{"compound": "BiCa3N", "space_group": "P6_3/mmc", "method": "LDA", "E_f [eV atom⁻¹]": -1.21}
{"compound": "NiB", "space_group": "I41/amd", "method": "SCAN", "E_f [eV atom⁻¹]": -0.24, "expt.": "NiB (Cmcm): formation enthalpy = -46 kJ/mol, or -0.2384 eV/atom (quoted from thermochemical reference data)"}
{"compound": "ordered YSi0.75Ge1.25", "space_group": "C2", "method": "PET-OMAD-S (machine-learned potential)", "E_f [eV atom⁻¹]": -0.60}
{"compound": "GeNi2PdPtSi", "space_group": "P4mm", "method": "HSE06", "E_f [eV atom⁻¹]": -0.67}
{"compound": "gallium niobate", "space_group": "F-43m", "method": "PBEsol", "E_f [eV atom⁻¹]": -2.29}
{"compound": "F7LuRbY", "space_group": "Amm2", "method": "PBEsol", "E_f [eV atom⁻¹]": -3.87}
{"compound": "F2O2Pb2Sr", "space_group": "C2/m", "method": "r²SCAN+rVV10", "E_f [eV atom⁻¹]": -2.41}
{"compound": "WPtS3Te", "space_group": "P3m1", "method": "HSE06", "remark": "doubtful: it includes the strain energy of another functional's geometry", "E_f [eV atom⁻¹]": -0.30}